Computed values

PBE0 gives CsNiCl3-type cesium cadmium bromide (-0.5% uniaxial deformation along [0001]) a calculated band gap of 4.67 eV. In experiments on unstrained CsCdBr3 (P63/mmc), the optical gap is 4.1 eV (experimental value quoted from earlier work).